formula & symmetry & system & method & remark & result & experimental value \\
\hline
wurtzite gallium(III) nitride & P6_3mc, No. 186 & Al-on-Ga substitution, site fraction 1/18 & PBEsol & - & computed widest gap near the Fermi level 2.019 eV; computed gap between filled and empty levels 2.019 eV & undoped GaN (wurtzite, P63mc): band gap 3.51 eV (2 K) \\
Ga3ScAl2N6 & P31m & - & r2SCAN & - & computed widest gap near the Fermi level 3.066 eV; computed gap between filled and empty levels 3.066 eV & - \\
ordered Sn0.5Ge0.5S & - & Al-on-Sn substitution in a sheet, 12.5% Al substitution & PBE & doubtful: the moment doesn't fit the electron count, so bands are partly filled on this k-mesh & computed widest gap near the Fermi level 0.545 eV; computed gap between filled and empty levels 0.000 eV & - \\
HfSnSSe3 & P3m1 & - & PBE & - & computed widest gap near the Fermi level 0.302 eV; computed gap between filled and empty levels 0.302 eV & - \\
Cd3BeS3Se & R3m, No. 160 & As-on-Se substitution, site fraction 1/4 & AM05 & doubtful: the moment doesn't fit the electron count, so bands are partly filled on this k-mesh & computed widest gap near the Fermi level 1.032 eV; computed gap between filled and empty levels 0.000 eV & - \\
InGa2Sb3 & P3m1 & - & mBJ & - & computed widest gap near the Fermi level 0.370 eV; computed gap between filled and empty levels 0.370 eV & - \\
ordered Ge0.5Si2.5N4 & R-3m, No. 166 & neutral N vacancy (next to 4 Si), supercell size: 28 atoms & PBE & doubtful: the moment doesn't fit the electron count, so bands are partly filled on this k-mesh & computed widest gap near the Fermi level 1.139 eV; computed gap between filled and empty levels 0.000 eV & - \\
wurtzite SiGe & P63mc & neutral Si-on-Ge antisite, 48-atom cell & HSE06@PBE & - & computed widest gap near the Fermi level 1.018 eV; computed gap between filled and empty levels 1.018 eV & Si0.5Ge0.5 (alloy, amorphous): optical gap 1.43 eV (film, hydrogenated a-Si,Ge:H, about 50 at.% Ge, magnetron sputtered, Tauc plot) \\
stannite Cu2CdSnS4 & I-42m & Mg substituting for Cu, 25% Mg & RPBE & - & computed widest gap near the Fermi level 0.770 eV; computed gap between filled and empty levels 0.000 eV & undoped Cu2CdSnS4 (stannite, I-42m): band gap 1.29 eV (direct) \\
Tl3Al3Se5Te & Cm, No. 8 & - & HSEsol & - & computed widest gap near the Fermi level 1.151 eV; computed gap between filled and empty levels 1.151 eV & - \\
wurtzite AlN & P63mc & neutral H interstitial, 36-atom cell & HSEsol & - & computed widest gap near the Fermi level 1.629 eV; computed gap between filled and empty levels 1.393 eV; net spin moment of the cell 1 μB; largest spin moment on one atom 0.472 μB & undoped AlN (wurtzite, P63mc): band gap 6.2 eV (300 K, direct) \\
indium gallium aluminum nitride (InGa3Al2N6) & Pm, No. 6 & Sc-on-Al substitution (site 2 of 2), site fraction 1/4 & LDA & - & computed widest gap near the Fermi level 1.527 eV; computed gap between filled and empty levels 1.527 eV & - \\
ordered Al0.75In0.25N & Pm-3m, No. 221 & neutral In vacancy, supercell size: 32 atoms & revTPSS & - & computed widest gap near the Fermi level 2.564 eV; computed gap between filled and empty levels 0.000 eV & - \\
Ge5SiN8 & I-4 & Sb substituting for Ge (site 2 of 2), 1 in 10 & PBE & - & computed widest gap near the Fermi level 1.153 eV; computed gap between filled and empty levels 0.000 eV & - \\
orthorhombic dicalcium germanide & - & - & LDA & - & computed widest gap near the Fermi level 0.284 eV; computed gap between filled and empty levels 0.284 eV & - \\
ordered In0.5Al0.5N & P3m1, No. 156 & neutral Al vacancy (site 1 of 3), supercell size: 36 atoms & PBE & doubtful: the moment doesn't fit the electron count, so bands are partly filled on this k-mesh & computed widest gap near the Fermi level 0.290 eV; computed gap between filled and empty levels 0.000 eV & In0.5Al0.5N (alloy, wurtzite, P63mc): optical gap 2.56 eV (film, sputtered on sapphire, degenerate n-type 10^20-10^21 cm-3, Burstein-Moss shifted) \\